Computed values

In3GaSe4 (space group P3m1), +1% biaxial strain in the (11-20) plane, other dimensions held / HSE06@PBE / calculated E<sub>gap</sub>: 0.92 eV
HfTaMoC<sub>3</sub> (space group C2/m, monoclinic) / WC / mean density of states in a window of roughly ±0.4 eV centred on E<sub>F</sub>: 0.390 states/eV per atom
Ni<sub>2</sub>NH (space group P-4m2, tetragonal) / DFT (PBE) / ⟨v<sub>F</sub>⟩: 1.758 10⁵ m/s
mercuric sulfate (space group F-43m, cubic) / DFT (PBEsol) / volume per atom: 24.9 Å³ per atom; vs observed: HgSO4 (Pmn21): volume 12.65 Å³/atom (diffraction)